Simulation summary

r²SCAN+rVV10 gives a substitutional Bi impurity at the Mo site (Bi_Mo) (next to 6 Te) in Mo2SSeTe2 (space group P3m1) (1 out of 8) a unit-cell parameter a of 3.360 Å, a c-axis length of 14.33 Å, a doped-site bond distance d_avg, averaged over the 6 nearest neighbours of 3.101 Å and a change in average atomic volume of 4.732 %.
r2SCAN gives a two-dimensional structure of MoSSe a unit-cell parameter a of 3.250 Å, a lattice parameter b of 5.625 Å and a z_max − z_min of the atomic positions of 3.345 Å.
PBE+D3(BJ) predicts that the hafnium zirconium tantalum sulfide HfZr2TaS8 (space group P2) has a unit-cell parameter a of 5.743 Å, a lattice parameter b of 7.077 Å, a c-axis length of 6.128 Å, a theoretical density of 5.322 g/cm^3, an average nearest-neighbor distance ⟨d_NN⟩ of 2.496 Å and a β (conventional cell) of 90.03 degrees.
PBE gives potassium niobate (space group P4mm) a unit-cell parameter a of 3.993 Å and a c-axis length of 4.224 Å. Experiment gives it a = 4.002, c = 4.064 Å (tetragonal perovskite).
PBEsol predicts that a substitutional Co impurity at the Fe site (Co_Fe) in sodium ferrite (space group C2/m) (1 out of 8) has a unit-cell parameter a of 5.269 Å, a lattice parameter b of 2.950 Å, a c-axis length of 5.575 Å, a doped-site bond distance d_avg, averaged over the 6 nearest neighbours of 1.949 Å and a change in average atomic volume of -0.857 %.
PBE gives a substitutional Zn impurity at the Ga site (Zn_Ga) (site 3 of 5) in gallium aluminum nitride Ga5AlN6 (space group Cm) (Zn doping level: 10%) a unit-cell parameter a of 16.66 Å, a lattice parameter b of 3.201 Å, a c-axis length of 5.233 Å, a doped-site bond distance d_avg, averaged over the 4 nearest neighbours of 2.030 Å and a change in average atomic volume of 0.431 %.
PBE predicts that TiSiC2 (space group R3m) has a unit-cell parameter a of 3.191 Å and a c-axis length of 16.10 Å.
PBE predicts that the copper indium oxide CuIn2O4 (space group Fd-3m) has a unit-cell parameter a of 9.041 Å.
PBE+D3(BJ) predicts that a substitutional Sb impurity at the Se site (Sb_Se) (next to 3 Mo) in NbMoS2Se2 (space group P3m1) (1 out of 8) has a unit-cell parameter a of 3.296 Å, a c-axis length of 12.21 Å, a doped-site bond distance d_avg, averaged over the 3 nearest neighbours of 2.781 Å and a change in average atomic volume of 0.238 %.
PBE+D3(BJ) predicts that a substitutional S impurity at the P site (S_P) (site 1 of 3) in As4P3Cl3 (space group Pc) (1 out of 12) has a unit-cell parameter a of 3.654 Å, a lattice parameter b of 9.827 Å, a c-axis length of 13.52 Å, a doped-site bond distance d_avg, averaged over the 3 nearest neighbours of 2.523 Å and a change in average atomic volume of -0.085 %.
PBEsol predicts that MnCoNi6 intermetallic (space group P4/mmm) has a unit-cell parameter a of 3.487 Å and a c-axis length of 7.002 Å.
rev-vdW-DF2 predicts that a sheet of GeSb2S4 has a unit-cell parameter a of 3.841 Å and a z_max − z_min of the atomic positions of 10.06 Å.
PBEsol gives a substitutional Zn impurity at the Sc site (Zn_Sc) in scandium gallium oxide ScGaO3 (space group R3c) (1 out of 8) a unit-cell parameter a of 5.164 Å, a c-axis length of 13.72 Å, a doped-site bond distance d_avg, averaged over the 6 nearest neighbours of 2.097 Å and a change in average atomic volume of -0.538 %.
PBE gives a substitutional F impurity at the O site (F_O) (site 1 of 2) in strontium calcium copper oxide SrCa2Cu3O6 (space group P2/m) (1 out of 12) a unit-cell parameter a of 5.562 Å, a lattice parameter b of 3.283 Å, a c-axis length of 8.862 Å, a doped-site bond distance d_avg, averaged over the 2 nearest neighbours of 2.111 Å and a change in average atomic volume of 1.278 %.
r2SCAN predicts that a substitutional Zn impurity at the Si site (Zn_Si) (next to 1 Co, 3 Ni and 3 Pt) in cobalt platinum nickel silicide CoPt2NiSi2 (space group R3m) (Zn doping level: 12.5%) has a unit-cell parameter a of 3.834 Å, a c-axis length of 19.42 Å, a doped-site bond distance d_avg, averaged over the 7 nearest neighbours of 2.444 Å and a change in average atomic volume of 0.451 %.
PBEsol gives the indium aluminum nitride InAlN2 (space group I-42d) a unit-cell parameter a of 4.701 Å, a c-axis length of 9.207 Å, a theoretical density of 5.543 g/cm^3, an average nearest-neighbor distance ⟨d_NN⟩ of 1.965 Å and a minimum distance between any two atoms of 1.900 Å.
PBE predicts that Si substituting for Ge (site 1 of 3) in TiFe6Ge6 (space group P6/mmm) (16.7% Si) (remark: doubtful) has a unit-cell parameter a of 4.966 Å and a change in average atomic volume of -2.730 %.
PBEsol gives the copper tin oxide CuSnO2 (space group I4mm) a unit-cell parameter a of 3.811 Å, a c-axis length of 8.461 Å, a theoretical density of 5.791 g/cm^3, an average nearest-neighbor distance ⟨d_NN⟩ of 2.040 Å and a minimum distance between any two atoms of 1.995 Å.
PBEsol predicts that a substitutional Br impurity at the S site (Br_S) in zinc-blende ZnS (Br doping level: 25%) has a unit-cell parameter a of 5.542 Å, a doped-site bond distance d_avg, averaged over the 4 nearest neighbours of 2.882 Å and a change in average atomic volume of 10.78 %.
PBEsol predicts that ThSi2-type barium digermanide has a unit-cell parameter a of 4.732 Å, a c-axis length of 14.64 Å, a theoretical density of 5.724 g/cm^3, an average nearest-neighbor distance ⟨d_NN⟩ of 2.772 Å and an avg. distance from Ge to its 3 NNs of 2.589 Å. As measured, BaGe2 (I41/amd) has a = 4.769, c = 14.737 Å (diffraction) and a density of 5.6 g/cm³ (alpha-ThSi2 type, high-pressure phase, measured density).
PBE gives L12 Fe3Ni (space group Pm-3m) a unit-cell parameter a of 3.593 Å, a theoretical density of 8.100 g/cm^3, an average nearest-neighbor distance ⟨d_NN⟩ of 2.541 Å and a minimum distance between any two atoms of 2.541 Å.
PBE gives a substitutional C impurity at the N site (C_N) (site 1 of 4) in GeSi2N4 (space group P2_1/m) (C doping level: 6.25%) a unit-cell parameter a of 7.873 Å, a lattice parameter b of 2.988 Å, a c-axis length of 7.914 Å, a doped-site bond distance d_avg, averaged over the 3 nearest neighbours of 1.854 Å and a change in average atomic volume of 1.350 %.
r2SCAN predicts that cubic perovskite CsCdF3 (space group Pm-3m) has a unit-cell parameter a of 4.487 Å. Measurements on CsCdF3 (Pm-3m) find a = 4.467 Å (cubic perovskite, 300 K, synchrotron powder x-ray diffraction).
PBEsol gives a substitutional Na impurity at the Ca site (Na_Ca) in calcium copper oxide CaCuO2 (space group P4/mmm) (1 out of 8) a unit-cell parameter a of 3.806 Å, a c-axis length of 3.169 Å, a doped-site bond distance d_avg, averaged over the 8 nearest neighbours of 2.551 Å and a change in average atomic volume of -0.487 %.
PBEsol gives a substitutional Fe impurity (Fe_Ni) in nickel (1 out of 27) a unit-cell parameter a of 3.467 Å, a doped-site bond distance d_avg, averaged over the 12 nearest neighbours of 2.445 Å and a change in average atomic volume of 0.267 %.
PBE gives Ni2GeSi (space group Pmc2_1) a unit-cell parameter a of 3.410 Å, a lattice parameter b of 5.748 Å, a c-axis length of 5.299 Å, a theoretical density of 6.974 g/cm^3, an average nearest-neighbor distance ⟨d_NN⟩ of 2.319 Å and a minimum distance between any two atoms of 2.291 Å.
PBE gives spinel iron indium sulfide a unit-cell parameter a of 10.67 Å. In experiments on FeIn2S4 (Fd-3m), a = 10.618 Å (indite, disordered cation model).
r2SCAN predicts that the niobium tantalum silicide NbTa2Si6 (space group C222) has a unit-cell parameter a of 4.784 Å, a lattice parameter b of 8.289 Å, a c-axis length of 6.565 Å, a theoretical density of 7.951 g/cm^3, an average nearest-neighbor distance ⟨d_NN⟩ of 2.569 Å and an avg. distance from Nb to its 10 NNs of 2.699 Å.
PBEsol gives AgCu2Sn intermetallic (space group Cmcm) a unit-cell parameter a of 5.834 Å, a lattice parameter b of 9.572 Å, a c-axis length of 4.390 Å, a theoretical density of 9.583 g/cm^3, an average nearest-neighbor distance ⟨d_NN⟩ of 2.678 Å and a minimum distance between any two atoms of 2.662 Å.
PBEsol gives a substitutional Sn impurity at the Al site (Sn_Al) in tetragonal Pt3Al (space group P4/mbm) (Sn doping level: 25%) a unit-cell parameter a of 5.528 Å, a c-axis length of 7.813 Å, a doped-site bond distance d_avg, averaged over the 10 nearest neighbours of 2.781 Å and a change in average atomic volume of 2.560 %.
PBE gives Si substituting for P in ZnSnP2 (space group P-4m2) (1 in 16) a unit-cell parameter a of 4.046 Å, a c-axis length of 5.690 Å, a doped-site bond distance d_avg, averaged over the 4 nearest neighbours of 2.489 Å and a change in average atomic volume of 0.336 %.
PBEsol gives a substitutional Cd impurity at the In site (Cd_In) (site 1 of 3) in indium gallium telluride InGaTe2 (space group Pm) (Cd doping level: 8.33%) a unit-cell parameter a of 7.283 Å, a lattice parameter b of 4.281 Å, a c-axis length of 10.30 Å, a doped-site bond distance d_avg, averaged over the 6 nearest neighbours of 2.989 Å and a change in average atomic volume of -0.333 %.